Simulation summary

compound & space group & system & method & remark & result & experimental value \\
\hline
gallium phosphide (GaP) & - & - & AFQMC & - & mean atomic volume 20.1 Å³ per atom & volume = 20.24 Å³/atom (diffraction) \\
CoNiTa$_4$ & #97 & uniaxial [001] strain of +0.5% & EAM (force field) & - & mean atomic volume 15.6 Å³ per atom & - \\
RbCs$_3$N$_6$I$_2$ & #75 & - & PBEsol & - & orientationally averaged electronic relative permittivity ε$_r$,∞ 3.062; static refractive index n(0) averaged over directions 1.750; signed birefringence (n$_ε$ − n$_ω$) -0.124 & - \\
Al$_4$NP$_3$ & #38 & at 4 GPa & r2SCAN & - & mean atomic volume 16.9 Å³ per atom & - \\
SnInI$_2$Br & #8 & - & r2SCAN+SOC & - & mixing energy relative to InSnI$_3$ and InSnBr$_3$ in the C2/m structure 5.217 meV per atom & - \\
PbZnAg$_2$Se$_4$ & #82 & keeping the Ag$_2$ZnPbS$_4$ lattice & SevenNet-0 (machine-learned potential) & without LO-TO splitting & ω$_{max}$(Γ) 230 1/cm & - \\
SnSi7 & Cmm2 & - & r2SCAN & - & G$_{Hill}$ 45.39 GPa; VRH Young's modulus 114.5 GPa; polycrystalline Poisson's ratio ν (Hill average) 0.262; H$_V$ (empirical estimate) 6.855 GPa; longitudinal wave speed c$_L$ in a polycrystal 7.013 km s⁻¹ & - \\
Ta$_4$Ti$_4$SiGe$_3$ & #38 & -2.4% (100) biaxial strain & HSE03 & - & mean atomic volume 16.2 Å³ per atom & - \\
Cs2PtCl2Br2 & Pmm2 & - & r2SCAN & - & mean atomic volume 39.8 Å³ per atom & - \\
ordered Hf$_{0.75}$Ti$_{0.25}$O$_2$ & #12 & - & HSE06 & - & computed band gap 4.24 eV & - \\
In$_3$Pd$_2$ & #164 & uniaxial [11-20] strain of +2% & PET-OMat-S (machine-learned potential) & without LO-TO splitting & ω$_{max}$(Γ) 172 1/cm & - \\
CuGdO$_2$ & #194 & at 4.5 GPa & HSE06 & - & mean atomic volume 15.5 Å³ per atom & - \\
BaMgAl3 & I-4m2 & +1% uniaxial strain along [100] & PBEsol+D3(BJ) & - & density of states within about 0.2 eV of the Fermi energy 0.353 states/eV per atom; E$_{strain}$ 0.594 meV per atom; σ$_{uniaxial}$ (tensile > 0) 0.763 GPa & - \\
Nb$_2$ZrHfGe$_2$ & #107 & - & PET-MAD-S 1.6 (machine-learned potential) & without LO-TO splitting & ω$_{max}$(Γ) 261 1/cm & - \\
AgBa$_2$P & #166 & - & PBEsol & without LO-TO splitting & ω$_{max}$(Γ) 198 1/cm & - \\
ZnHgCd$_2$Te$_4$ & #156 & - & HSE06 & without LO-TO splitting & ω$_{max}$(Γ) 177 1/cm & - \\
CdAgNaSiO$_4$ & #82 & - & SevenNet-l3i5 (machine-learned potential) & - & wavenumber of the lowest-lying optical phonon at the Brillouin zone centre (negative if imaginary) 52.46 1/cm & - \\
Pt$_2$HfSe$_5$Te & #156 & -2.4% (0001) biaxial strain & HISS & - & computed direct band gap 1.653 eV & - \\
ZnBa$_3$ & #123 & - & PBEsol & - & computed band gap 0.00 eV & - \\
HgZn$_3$S$_3$Se & #6 & - & r2SCAN+D4 & - & hole conductivity effective mass (directional harmonic mean) 0.363 m0 & - \\
Cu$_2$MgCa$_3$ & #123 & - & HSE06 & without LO-TO splitting & ω$_{max}$(Γ) 196 1/cm & - \\
Cs$_2$SbOF$_5$ & #107 & - & r2SCAN+D3(BJ)-ATM & - & formation energy -2.67 eV atom⁻¹ & - \\
MoSrF$_6$ & #149 & - & r2SCAN & doubtful: two programs disagree under PBEsol & wavenumber of the lowest-lying optical phonon at the Brillouin zone centre (negative if imaginary) -50.87 1/cm & - \\
15R-silicon carbide & - & uniaxial [11-20] strain of +1.6% & HSE06 & without LO-TO splitting & ω$_{max}$(Γ) 954 1/cm & unstrained SiC (15R, R3m): highest zone-centre phonon = 965 cm⁻¹ (Raman) \\
GaZn$_2$AuBa & #107 & - & PBEsol+D3 & doubtful: it includes the strain energy of another functional's geometry & formation energy -0.40 eV atom⁻¹ & - \\
magnesium silicon nitride (MgSiN$_2$) & #8 & - & BEEF-vdW & - & mean atomic volume 10.9 Å³ per atom & - \\
Lu4SiGe3O14 & R-3m & - & r2SCAN & - & mean atomic volume 10.5 Å³ per atom & - \\
ordered Sn$_{0.5}$Ge$_{0.5}$ & #216 & +3% (001) biaxial strain & r2SCAN & - & mean atomic volume 29.7 Å³ per atom & - \\
AgCa2GaSe4 & I-42m & - & r2SCAN & - & wavenumber of the lowest-lying optical phonon at the Brillouin zone centre (negative if imaginary) 35.77 1/cm & - \\
Al$_4$Ir & #166 & - & PET-OMat-S (machine-learned potential) & - & formation energy -0.27 eV atom⁻¹ & - \\
ordered Zr$_2$In$_{0.5}$Ga$_{0.5}$ & #12 & - & PBEsol & - & density of states within about 0.2 eV of the Fermi energy 0.760 states/eV per atom; G$_{Hill}$ 51.42 GPa; VRH Young's modulus 132.9 GPa; polycrystalline Poisson's ratio ν (Hill average) 0.292; longitudinal wave speed c$_L$ in a polycrystal 4.884 km s⁻¹; S-wave velocity of the polycrystalline material 2.646 km s⁻¹ & - \\
IrCaRbH$_6$ & #216 & - & r2SCAN & - & mass density 4.651 g cm⁻³; nearest-neighbor distance averaged over all atoms 1.913 angstrom; cell length a 7.733 angstrom; ⟨d⟩ from the Rb site to its 12 NNs 2.746 angstrom & - \\